Cs2SnI6 (Fm-3m) / rSCAN / volume 46 Å³ per atom [measured: volume = 43.67 Å³/atom (293 K, diffraction)]
CsCl-type AlCo, at 6 GPa / EAM (force field) / volume 13 Å³ per atom
Sb2Sr2CdFe2O8 (I4/mmm) / PBE+D3(BJ) / volume 14 Å³ per atom
GaInO3 (R3c), +0.8% biaxial strain in the (0001) plane / PET-MAD-S 1.6 (machine-learned potential) / volume 11 Å³ per atom [measured: unstrained GaInO3 (P63/mmc): volume = 11.42 Å³/atom (diffraction)]